Computed values

LiBeAs [P4/nmm] by r2SCAN+rVV10 → volume 14.3 Å³ per atom [expt.: volume 14.57 Å³/atom (diffraction)]
chalcopyrite ZnGeSb$_{2}$ by r²SCAN → formation energy -0.06 eV per atom
Sc$_{2}$Rh$_{3}$Ga [No. 166] by r²SCAN → shear modulus 60 GPa, Young's modulus 161 GPa
zinc-blende InSb [F-43m], (210) surface by r2SCAN+rVV10 → surface energy 0.66 J/m²
Nb$_{6}$PtCu [No. 200] by r²SCAN → volume 17.0 Å³ per atom
SrCaCuGe3 [Fmmm] by r2SCAN+rVV10 → bulk modulus 63 GPa
B20 FeSi, compare: elements by PBEsol → volume in PBEsol 10.67 Å³ per atom, formation energy in PBEsol -0.625 eV per atom, largest moment on an atom in PBEsol 0.00 μB [expt.: formation enthalpy -76.9 kJ/mol, or -0.399 eV/atom (298 K)]
Hg$_{7}$Cd$_{24}$RuTe$_{32}$ [No. 111] by r2SCAN+rVV10 → net magnetic moment 0.03 μB per atom
Hf$_{3}$GeO$_{8}$ [No. 121] by r²SCAN → elongation of the equilibrium shape 1, flatness of the equilibrium shape 1.12, share of the equilibrium shape on its main form of face 40 %, mean surface energy of the equilibrium shape 1.58 J/m², formation energy of a 5 nm particle -3.189 eV per atom, sphericity of the equilibrium shape 0.95
La$_{3}$B$_{2}$N$_{5}$ [No. 14] by r²SCAN → bulk modulus 131 GPa
B1 InAs by r2SCAN+rVV10 → density 6.96 g/cm³, energy above competing phases 196 meV/atom, cohesive energy 3.02 eV/atom, states at Fermi level 0.57 per eV per atom [expt.: InAs (F-43m): cohesive energy 3.13 eV per atom (atomisation enthalpy); InAs (cubic, F-43m): density 5.667 g/cm³ (300 K)]
AgCr3O8 [C2/m] by HSE06 → calculated band gap 2.30 eV
Pt3Be2 [P-3m1], (01-11) surface by r²SCAN → surface energy 2.05 J/m²
As$_{2}$OS$_{2}$ [No. 129] by HSE06 → calculated band gap 0.16 eV
NbAu$_{2}$ [No. 191], (11-20)-oriented surface, slab: large by BEEF-vdW, on RPBE's structures → adsorption energy of CO by BEEF-vdW -1.96 eV
Co$_{2}$TaAl [No. 225] by r²SCAN → largest atomic moment 1.18 μB, magnetisation 0.45 T, size of the spin polarisation at Fermi level 100 %, lead of parallel spins over the best other order 131 meV per magnetic atom [expt.: ordered moment 0.75 μB (for Co), saturation moment per atom 0.375 μB (L2_1)]
KCrF$_{6}$ [No. 148] by r2SCAN+U (remark: the magnetic order is undecided) → net magnetic moment 0.12 μB per atom
BaCa2Pd [Cmcm] by r2SCAN+rVV10 → elongation of the equilibrium shape 1.23, flatness of the equilibrium shape 1.098, share of the equilibrium shape on its main form of face 22 %, mean surface energy of the equilibrium shape 0.55 J/m², formation energy of a 5 nm particle -0.196 eV per atom, sphericity of the equilibrium shape 0.95
GdThTe$_{6}$ [No. 38] by r²SCAN → states at Fermi level 0.22 per eV per atom
PbZrO$_{4}$ [No. 13] by r2SCAN+rVV10 → density 7.72 g/cm³, energy above competing phases 39 meV/atom, cohesive energy 5.79 eV/atom
Sc$_{4}$PtTe [No. 11] by r²SCAN → formation energy -0.95 eV per atom
Sr$_{2}$AuP [No. 11] by HSE06 → calculated least direct gap 1.27 eV, calculated band gap with spin-orbit coupling 1.21 eV
ScAlCO [No. 186] by TASK → calculated excess of the least direct gap over the band gap in TASK 1.26 eV
Cu2MgSiTeSe3 [Cm] by r2SCAN+rVV10 → density 4.91 g/cm³, energy above competing phases 57 meV/atom, cohesive energy 3.72 eV/atom